Compound	Symmetry	System	observed	Functional	Remark	Calculated Eg [eV]
CdSnO3	C2/m	-2% biaxial strain in the (001) plane	unstrained CdSnO3 (Pnma): band gap 3.0 eV (powder)	HSE06@PBE	-	2.07
FeTaO4	Cmm2	-	-	hybrid DFT (HSE06)	not the ground state	2.84
rhombohedral AuAg intermetallic	R-3m, no. 166	relaxed from R-3m	-	SCAN	-	0.00
tantalum sulfide TaS2	-	two-dimensional crystal, biaxial strain ε∥ = +2.4%	-	DFT (PBE)	-	0.00